Task: estimate the r2SCAN+rVV10 result for C₆H₁₆Cl₂P₂Sn (P1̄, no. 2).
Answer: average electron effective mass 1.60 m0

Task: estimate the r2SCAN shifted to the HSE06 gap result for Cs₃CaF₇ (Cm, no. 8).
Answer: refractive index at 589 nm in a direction 24° from the a axis 1.42, refractive index nb at 589 nm 1.44 and refractive index at 589 nm at 62° to the c axis 1.66

Q: What does DFT-r2SCAN give for CdThF₆ (Fm3̄m, no. 225)?
A: The heat of formation is -3.60 eV per atom.

Task: estimate the DFT-r2SCAN result for PtVS₂ (P6₃/mmc, no. 194).
Answer: absorption cross section per particle volume (C_abs/V) for a small sphere immersed in water, 400 to 700 nm 13 μm²/μm³ and absorption cross section per particle volume (C_abs/V) for a small sphere immersed in water, 700 to 1350 nm 5.9 μm²/μm³

Task: estimate the DFT-r2SCAN result for FePt₃ (C2/m, no. 12).
Answer: heat of formation -0.21 eV per atom
In the lab, FePt3 (Pm-3m) shows a formation enthalpy of -82.6 kJ/mol (give or take 0.024).

Task: estimate the DFT-r2SCAN result for Y₆C₂OSe₃ (C2/m, no. 12).
Answer: R at λ = 450 nm 27 %, R at λ = 550 nm 28 %, R at λ = 633 nm 24 % and R at λ = 650 nm 22 %

Q: What does DFT-r2SCAN give for CrRh₂Zn (Fm3̄m, no. 225)?
A: The average Bader volume per Cr atom is 9.8 Å^3, the average Bader volume per Rh atom is 16.6 Å^3 and the average Bader volume per Zn atom is 10.6 Å^3.

Q: What does DFT-r2SCAN give for Zr3TaRu4 (R-3m)?
A: The imaginary part of the interband dielectric function at 3 eV is 22 and the imaginary part of the interband dielectric function at 5 eV is 15.

Task: estimate the DFT-r2SCAN result for Mg₂CoB₆ (Pbam, no. 55).
Answer: imaginary part of the interband dielectric function at 3 eV 13 and imaginary part of the interband dielectric function at 5 eV 6.4

Q: What does DFT-r2SCAN give for LaAg₂SnGe (I4mm, no. 107)?
A: The unscreened Drude plasma energy is 4.03 eV, the lowest unscreened intraband plasma energy over electric-field directions is 3.67 eV, the first (lowest) plasmon energy is 12.23 eV, the onset of interband transitions is 0.33 eV, the solar energy absorption of an opaque layer is 46 % and the luminous transmittance T_lum for a 10 nm thin film is 26 %.

Task: estimate the DFT-r2SCAN result for YSc2ZrS4 (P2/m).
Answer: luminous transmittance T_lum for a 10 nm thin film 68 %, hyperbolic window width 0.00 eV and interband ε2 averaged over 800–2500 nm 18

Q: What does DFT-r2SCAN give for Au₅Al (Cmmm, no. 65)?
A: The R at λ = 450 nm is 53 %, the R at λ = 550 nm is 60 %, the R at λ = 633 nm is 68 % and the R at λ = 650 nm is 73 %.